Calculated properties

InAl₂N₃ in Cmc2₁, no. 36, neutral V_N center (3-fold site), supercell size: 48 atoms; DFT (PBE); mean radial displacement of the defect's first coordination shell (positive outward): 0.105 Å; maximum host-atom displacement: 0.206 Å
Cr₃V in Fm3̄m, no. 225; DFT (PBEsol); volume per atom: 11 Å³/atom
GeTiO₃ in R3̄, no. 148, nanosheet, 1L; MS2 (remark: doubtful: it includes the strain energy of another functional's geometry); E_f: -2.4 eV/atom
Sn₂CGe in R3m, no. 160, (112̄0) slab, 5.9 Å thick layer; DFT (PBEsol); E_vac − E_VBM: 4.4 eV
Sn₃GeSSe₇ in Pm, no. 6, nanosheet, 1L; DFT-LDA (remark: doubtful); average electron effective mass: 0.34 mₑ
B2O3 in R-3c; r2SCAN+rVV10; volume per atom: 10 Å³/atom [observed: B2O3 (P3121): volume = 9.05 Å³/atom (diffraction)]
Sn₂HfGeO₈ in P2/m, no. 10; DFT (PBE); average electron effective mass: 0.22 mₑ
LiAgS in Cmcm, no. 63, (100) slab, 4.5 Å thick layer; DFT (PBE); conduction band minimum below the vacuum level: 3.4 eV
Sn3S2Se4 in Cm, sheet, 1 layer; PBE+D3(BJ); energy of cleavage: 0.3 J/m^2
TiCrO4 in Cmmm, (010) surface, 9.7 Å film; WC; net magnetic moment μ: 0.3 μB/atom
RuO2 in P42/mnm, (001) surface, 6.2 Å film; DFT (PBEsol); average distance from each atom to its closest neighbor: 1.853 Å; slab thickness between the outermost nuclei: 4.520 Å; minimum distance between any two atoms: 1.819 Å
Al₂CO in P6̄m2, no. 187; DFT (PBE); volume per atom: 11 Å³/atom
Pt₃Se₄Te₂ in P3m1, no. 156, nanosheet, 1L; PBE+D3(BJ); E_f: -0.3 eV/atom
MoNbS₄ in Pmma, no. 51, Ta_Nb center, substituted fraction x = 1/4; GFN1-xTB (tight binding); near-Fermi-level density of states (DOS, window half-width ≈ 0.4 eV): 0.564 states/eV per atom
Zn₃CdO₄ in Cm, no. 8; DFT (PBE); E_f: -1.3 eV/atom
L12 Pd3Fe in Pm-3m; DFT (PBE) (remark: doubtful); near-Fermi-level density of states (DOS, window half-width ≈ 0.2 eV): 0.915 states/eV per atom